Simulation summary

Calculations on neutral V_Y in Y₂SiS (I4₁/amd) (calculated in a cell of 32 atoms) with HSE06 yield a density of states within about 0.4 eV of the Fermi level of 0.306 states/eV per atom.
Calculations on Y₅Ir₂Ga (Fmmm) with BEEF-vdW yield a density of states within about 0.4 eV of the Fermi level of 0.956 states/eV per atom.
Calculations on rock-salt NbC (Fm3̄m) with LDA yield a density of states within about 0.4 eV of the Fermi level of 0.373 states/eV per atom.
Calculations on La₂PdCuGe₂ (P6̄m2) with SG4 yield a density of states within about 0.4 eV of the Fermi level of 0.649 states/eV per atom.
Calculations on NiCu₃O₆ (Cmmm) with MS1 yield a density of states within about 0.4 eV of the Fermi level of 0.253 states/eV per atom, a spin polarisation near the Fermi level of -14.48 % and a largest spin moment on one atom of 0.974 μB.
Calculations on anti-ThCr2Si2-type La₂BiO₂ with r2SCAN yield a density of states within about 0.4 eV of the Fermi level of 0.156 states/eV per atom.
With r2SCAN, we obtain for Zr substituting for Ca in SrCa3Rh (R-3m) (1 in 21) a density of states within about 0.4 eV of the Fermi level of 0.723 states/eV per atom.
With r²SCAN-L, we obtain for MgPdAu6 (Fmmm) a density of states within about 0.4 eV of the Fermi level of 0.323 states/eV per atom.
Calculations on In substituting for Si in TiNb2Si2 (P4/mbm) (1 in 12) with HSE06 yield a density of states within about 0.4 eV of the Fermi level of 0.233 states/eV per atom.
Calculations on Cd_Sn in Cu₁₀Sn₃ (P6₃/m) (on 1 of 6 sublattice sites) with SOGGA (remark: doubtful) yield a density of states within about 0.4 eV of the Fermi level of 0.230 states/eV per atom.
With rev-vdW-DF2, we obtain for neutral V_W (site 2 of 2) in TaNbW₂S₈ (P3m1) (calculated in a cell of 36 atoms) a density of states within about 0.4 eV of the Fermi level of 0.406 states/eV per atom.
With HSE06, we obtain for neutral Zr_Ru in Zr₂RuGe₂ (P4/mbm) (calculated in a cell of 30 atoms) a density of states within about 0.4 eV of the Fermi level of 0.365 states/eV per atom.
With PBEsol, we obtain for neutral V_O in KLi₆IrO₆ (R3̄m) (calculated in a cell of 28 atoms) a density of states within about 0.4 eV of the Fermi level of 0.321 states/eV per atom, a spin polarisation near the Fermi level of -73.14 %, a net spin moment of the cell of 4 μB and a largest spin moment on one atom of 1.095 μB.
Calculations on a neutral Hf vacancy (6-fold site) in Hf2Pd (Fd-3m) (24-atom cell) with LDA yield a density of states within about 0.4 eV of the Fermi level of 1.190 states/eV per atom.
Calculations on Cu_Fe in B2 CoFe (on 1 of 16 sublattice sites) with PBEsol yield a density of states within about 0.4 eV of the Fermi level of 0.755 states/eV per atom, a spin polarisation near the Fermi level of -57.60 %, a net spin moment of the cell of 68.25 μB and a largest spin moment on one atom of 2.781 μB.
Calculations on neutral Hᵢ in Mo₂Si₃C₅ (Cm) (calculated in a cell of 30 atoms) with r²SCAN+SOC (remark: doubtful: the average over energy may be far from the value at the Fermi level itself, and can even change the other way) yield a density of states within about 0.4 eV of the Fermi level of 0.311 states/eV per atom.
With PBEsol, we obtain for Ni_Cr in Zr₂CrZn (P4/mmm) (on 1 of 8 sublattice sites) a density of states within about 0.4 eV of the Fermi level of 1.088 states/eV per atom, a spin polarisation near the Fermi level of -10.54 % and a largest spin moment on one atom of 0.749 μB.
With r²SCAN-L, we obtain for CaCu₂Si (P6₃/mmc) (remark: doubtful) a density of states within about 0.4 eV of the Fermi level of 0.333 states/eV per atom.
With HSE06, we obtain for Tl_In (site 2 of 2) in Mg₁₂RhIn₃ (P4/mmm) (on 1 of 6 sublattice sites) a density of states within about 0.4 eV of the Fermi level of 0.376 states/eV per atom.
With PBEsol, we obtain for neutral Te_S in La₂ScTe₂S₂ (I4/mmm) (calculated in a cell of 35 atoms) a density of states within about 0.4 eV of the Fermi level of 0.607 states/eV per atom.
Calculations on I_Se (next to 1 Nb and 2 Se) in a sheet of NbSe₅ (on 1 of 30 sublattice sites) with WC yield a density of states within about 0.4 eV of the Fermi level of 0.237 states/eV per atom.
With r²SCAN+rVV10, we obtain for LuFe₄Al₈ (I4/mmm) a density of states within about 0.4 eV of the Fermi level of 0.461 states/eV per atom, a spin polarisation near the Fermi level of -39.58 % and a largest spin moment on one atom of 1.949 μB. Experimentally, it has an ordered moment of 1.3 μB (for Fe).
Calculations on neutral V_Hf (next to 4 Se and 2 Te) in HfSeTe (Cm) (calculated in a cell of 27 atoms) with SG4 yield a density of states within about 0.4 eV of the Fermi level of 0.405 states/eV per atom.
Calculations on Hf₄CrN₅ (R3̄m) with PBEsol yield a density of states within about 0.4 eV of the Fermi level of 0.298 states/eV per atom, a spin polarisation near the Fermi level of -12.04 % and a largest spin moment on one atom of 1.794 μB.
Calculations on neutral V_Ta (17-fold site) in Ta₅Si₃N (P6₃/mcm) (calculated in a cell of 36 atoms) with HISS yield a density of states within about 0.4 eV of the Fermi level of 0.310 states/eV per atom.
With SOGGA11, we obtain for MoSi2-type Ti2Pd (I4/mmm) a density of states within about 0.4 eV of the Fermi level of 0.774 states/eV per atom.
Calculations on Hf_In (site 1 of 2) in InSb-IV (Cmcm) (on 1 of 12 sublattice sites) with HSE06 yield a density of states within about 0.4 eV of the Fermi level of 0.311 states/eV per atom.
Calculations on BaSrPt2Pb6 (Amm2) with rMGGAC yield a density of states within about 0.4 eV of the Fermi level of 0.378 states/eV per atom.
With vdW-DF-cx, we obtain for neutral V_Al (5-fold site) in BaAuAl₆ (P4/mmm) (calculated in a cell of 32 atoms) a density of states within about 0.4 eV of the Fermi level of 0.294 states/eV per atom.
With PBEsol, we obtain for PtPdSi₂ (Pmc2₁) a density of states within about 0.4 eV of the Fermi level of 0.253 states/eV per atom.
Calculations on La6Pt4NiAuIn6 (P-62m) with r2SCAN yield a density of states within about 0.4 eV of the Fermi level of 0.625 states/eV per atom and an energy of mixing from La3Pt2NiIn3 and La3Pt2AuIn3 in the P-62m structure of -1.311 meV/atom.
With r2SCAN, we obtain for Rh5In6 (Immm) a density of states within about 0.4 eV of the Fermi level of 0.398 states/eV per atom.